[LAK] VWO5 (space group Pmn2_1): calculated VBM–CBM gap = 0.3 eV
[PW91] MnVO4 (space group Cmmm): net spin moment = 0.6 μB per atom
[PET-OMat-S (machine-learned potential)] LaSbTe (space group P4/nmm), (110) biaxial strain, ε = +1.6%: average volume per atom = 32 Å³/atom
[LDA] In2AlSb3 (space group P3m1): Debye temperature from elastic constants = 226.9 K
[HSE06] TaNbO5 (space group P1), ordering with P1 symmetry, 33% of pairs unlike (remark: doubtful: it includes the strain energy of another functional's geometry): energy relative to the Pm ordering = -10.72 meV per atom
[MACE-MPA-0 (machine-learned potential)] orthorhombic tridymite (SiO2) (space group C222_1), biaxially strained by +1.5% in the (001) plane, cell otherwise fixed: total energy per atom referenced to zero strain = 1.441 meV per atom, average in-plane stress (σxx + σyy)/2 (tensile > 0) = 0.976 GPa
[r²SCAN] TiSiC2 (space group P6_3mc) (remark: doubtful: it includes the strain energy of another functional's geometry): ΔEf = -0.2 eV/atom
[PBE+rVV10L] FeGa4 (space group Im-3m) (remark: doubtful): bulk modulus B = 99 GPa
[RPBE] LiMnO2 (space group Fddd): net spin moment = 0.0 μB per atom
[HSE06@PBE] Hf3S5Se, two-dimensional (2D) nanosheet: electron affinity (EA) = 4.7 eV
[PBE] Mn2PI (space group P-6m2) (remark: not the ground state): lattice parameter a = 3.705 Å, c = 6.740 Å, density = 5.549 g/cm^3, average nearest-neighbor distance = 2.614 Å
[LDA] beta-Si3N4 (space group P63/m) (remark: doubtful: it includes the strain energy of another functional's geometry): ΔEf = -1.5 eV/atom; vs expt.: formation enthalpy -828 kJ/mol, or -1.226 eV/atom (powder, 298.15 K, fluorine combustion calorimetry)
[rev-vdW-DF2] cubic GaSb, [111] axis strained uniaxially by +1.5%: total energy per atom referenced to zero strain = 1.846 meV per atom, stress along the uniaxial loading direction (positive for tension) = 1.224 GPa
[PBE+D3(BJ)] ordered Ga0.75Al0.25Sb (space group Cc): average volume per atom = 29 Å³/atom
[MACE-MPA-0 (machine-learned potential)] Sr2LaTaP4 (space group C2/m): ΔEf = -1.0 eV/atom
[PBE] InScO3 (space group R32): bulk modulus B = 163 GPa